Calculated properties

Formula  Space group  System  Functional  K0 [GPa]  measured
rock-salt strontium oxide  Fm-3m, cubic  -  DFT-LDA  104  bulk modulus = 89.28 GPa (298 K, isothermal)
BaCa5O6  C2/m  -  rigid-ion Morse (force field)  101  -
face-centered cubic ruthenium  -  -  AM05  347  Ru (hcp, P63/mmc): bulk modulus = 348 GPa (powder, 300 K, diamond-anvil cell x-ray diffraction)
rock-salt scandium phosphide  -  -  GAM  92  -
S  I4/mmm  -  vdW-DF3-opt2  29  S (orthorhombic, Fddd): bulk modulus = 7.7 GPa
TaPd3 intermetallic  Pmmn, orthorhombic  cell parameters taken from TaNi3  EAM (force field)  673  -
Ta7Ir intermetallic  Im-3m, cubic  -  PET-OMat-S (machine-learned potential)  214  -
strontium iron cobalt carbide Sr6FeCoC8  P-1, triclinic  -  PET-OMat-S (machine-learned potential)  51  -
Sc5HfAu4 intermetallic  P4/mmm, tetragonal  -  DFT (PBEsol)  105  -
vanadium molybdenum silicide V2MoSi2  P4/mbm, tetragonal  cell parameters taken from Ta2MoSi2  r2SCAN meta-GGA  121  -
Mo3Co3Cu intermetallic  R3m, rhombohedral  -  EAM (force field)  129  -
face-centered cubic iridium  -  -  DFT (PBEsol)  389  bulk modulus = 355 GPa (fcc)
La2Au6Tl  P-3m1  -  DFT (PBEsol)  98  -
ordered InSb0.6As0.4  C2, monoclinic  -  PET-OMat-S (machine-learned potential)  42  -
KHF2  P63/mmc  -  DFT (PBEsol)  23  KHF2 (I4/mcm): bulk modulus = 25.1 GPa (powder)
MnRu4Ge3  I4/mmm  -  DFT (PBEsol)  243  -
scandium titanium nitride Sc2TiN3  Cmcm, orthorhombic  -  DFT (PBEsol)  240  -
BaMg2Cu3 intermetallic  P4/mmm, tetragonal  -  DFT (PBEsol)  51  -
Nb2MoNi intermetallic  P4/mmm, tetragonal  -  r2SCAN meta-GGA  209  -
TiIn7 intermetallic  Fm-3m, cubic  -  DFT (PBEsol)  59  -
silver gallium telluride (AgGaTe2)  I-42d, tetragonal  -  r2SCAN meta-GGA  47  bulk modulus = 41.21 GPa (powder)
MoPd8 intermetallic  I4/mmm, tetragonal  -  MEAM (force field)  210  -
HfBi intermetallic  P2_13, cubic  -  r2SCAN meta-GGA  103  -
Mg6S5Se  C222, orthorhombic  -  PET-OMat-S (machine-learned potential)  53  -
Zr2CrHf2Mn intermetallic  Cmcm, orthorhombic  -  PET-OMat-S (machine-learned potential)  103  -
sodium gallium antimonide NaGaSb  C2/m, monoclinic  -  PET-OMat-S (machine-learned potential)  23  -
MgIn2Te4  Ama2  -  MACE-MPA-0 (machine-learned potential)  24  -
niobium tungsten rhenium sulfide Nb2WReS8  Pmm2, orthorhombic  -  r²SCAN+rVV10  57  -
IrAg7 intermetallic  Fm-3m, cubic  cell parameters taken from IrPd7  SevenNet-l3i5 (machine-learned potential)  202  -
TaWAl6 intermetallic  C2/m, monoclinic  -  MACE-MPA-0 (machine-learned potential)  162  -
Mg3Cd3Se2Te4  P3m1, trigonal  -  r2SCAN meta-GGA  42  -
CsCdP3O6  R3, rhombohedral  -  MACE-MPA-0 (machine-learned potential)  32  -